Calculated properties

* InGa3As3Bi (Amm2): PBEsol calculated band gap 0.00 eV
* Rb2AgInBr3Cl3 (Fmm2): revPBE+D3(BJ) calculated band gap 0.52 eV
* titanium monosilicide (TiSi) (Cmmm), (010) surface plane, film 10.5 angstroms in thickness: AM05 calculated band gap 0.00 eV [experiment: bulk TiSi (Pnma): band gap = 0 eV (metallic, no gap)]
* gallium aluminum oxide GaAlO3 (R3c): SCAN calculated band gap 4.64 eV [experiment: GaAlO3 (alloy, R-3c): band gap = 6.45 eV (film, XPS energy-loss onset)]
* (001)-oriented rutile hafnium oxide surface, film 9.6 angstroms in thickness: rVV10 calculated band gap 3.70 eV [experiment: bulk HfO2 (phase not stated): band gap = 5.9 eV]
* (110)-oriented intermetallic MoCu2Al surface (P4/mmm), film 3.9 angstroms in thickness: LDA calculated band gap 0.00 eV
* dititanium oxide (Ti2O), (10-11) thin film, around 11 Å in thickness: HSE06 calculated band gap 0.00 eV
* indium gallium nitride In2GaN3 (P3m1), (11-20) surface plane, film 5.1 angstroms in thickness: PBE+D3(BJ) calculated band gap 0.60 eV
* 3R-niobium diselenide, two-dimensional crystal, 2-layer stack: MS2 calculated band gap 0.00 eV [experiment: bulk NbSe2 (trigonal prismatic polymorph): band gap = 0 eV (a metal, no gap)]
* (100)-oriented Pb3Sn2SeTe4 surface (I4mm), film 8.9 angstroms in thickness: HSE06 calculated band gap 0.82 eV
* CdHgS2 (Pmn21), (100) surface, 8.3 Å film: PBEsol calculated band gap 1.38 eV
* ilmenite-type LiTaO3 (R-3): PBE calculated band gap 4.41 eV [experiment: LiTaO3 (R3c): band gap = 4.5 eV (UV absorption edge)]
* VGeSn (Fdd2): r²SCAN calculated band gap 0.00 eV
* (111)-oriented antifluorite diiridium phosphide surface, film 9.7 angstroms in thickness: r2SCAN+rVV10 calculated band gap 0.00 eV
* In3Ga3Se2Te4 (Cm), two-dimensional crystal, 2-layer stack: PBE+D3(BJ) calculated band gap 0.94 eV
* alpha-germanium monosulfide, two-dimensional crystal, 3-layer stack: HSE06@PBE calculated band gap 1.94 eV [experiment: GeS (Pnma): band gap = 1.6 eV (nanostructure, 60 layers, absorption edge)]